Simulation summary

formula  symmetry  case  functional  remark  net magnetic moment μ [μB per atom]  measured
intermetallic Ni4Zn  -  slab cut parallel to the (110) plane, slab thickness ca. 12 Å, Miller indices {210} in the underlying cubic lattice, Cu substitution at the outermost Ni positions  r2SCAN  -  0.30  -
intermetallic Fe3Co2Ni7  C2  (001) facet, 12.1 Å slab  BEEF-vdW  -  1.32  -
CrSbS3  Pnma  (001) surface, 6.3 Å film  r2SCAN+rVV10  -  0.60  -
Rh2Co3Ni  P3m1  (11-20) surface, 3.9 Å film  r2SCAN  -  1.55  -
Sr2FeMoO6  I4/m  (100) surface, 11.0 Å film  LDA  -  0.40  -
cesium manganese bismuth chloride CsMnBiCl6  P312  (11-20) facet, 6.8 Å slab  r2SCAN+rVV10  -  0.56  -
intermetallic CrNi5  P4/mmm  (101) facet, 9.5 Å slab  r2SCAN+rVV10  doubtful: the cells may be in different spin or electronic states, so their differences needn't come from the stated change  0.62  -
gallium vanadium oxide Ga2V2O7  C2/m  (110) facet, 9.7 Å slab  r2SCAN+rVV10  -  0.18  -
SrCaNi3  P3m1  (11-20) surface, 6.0 Å film  PBEsol  -  0.16  -
rubidium lithium chromium iodide Rb2LiCrI6  P-3m1  (10-10) facet, 13.6 Å slab  HISS  -  0.30  -
Ca3EuGe2As4  Cm  -  PBEsol  -  0.69  -
intermetallic Ir4Rh5Ni  P4/mmm  -  r2SCAN  -  0.13  -
Ni4MnFe3  I4/mmm  -  r2SCAN+rVV10  doubtful: it relaxed to a cell whose proportions differ from the given one's by over 8%  1.92  -
intermetallic CaCo4In6  I-42m  -  r2SCAN  -  0.52  -
CrRhAs  P-62m  (10-10) surface, 16.6 Å film  AM05  not the ground state  1.19  -
gadolinium cobalt silicide GdCoSi3  I4mm  (100) facet, 4.0 Å slab  PBEsol+SOC  -  1.41  -
manganese zirconium sulfide Mn2Zr3S8  C2/m  -  GAM  -  0.77  -
Fe2AlB2  Cmmm  -  r2SCAN  -  0.60  net moment = 0.48 μB/atom (at 2 K, by magnetometry, on a single crystal)
cobalt gallium germanide CoGaGe  P4/nmm  -  PBEsol  -  0.16  -
RuRb2Cl5Br  I4mm  (100) facet, 10.6 Å slab  r2SCAN  -  0.22  -
NbFeIrAl  F-43m  (110) surface, 4.3 Å film  optPBE-vdW  -  0.25  -
neodymium yttrium sulfide NdY3S6  P2_1/m  (100) facet, 10.3 Å slab  HSE06  -  0.30  -
D03 Fe3Ge  -  -  TM  -  1.36  saturation moment per atom = 1.323 μB (saturation magnetisation)
plutonium manganese silicide PuMn2Si2  I4/mmm  -  PBEsol+SOC  -  1.54  -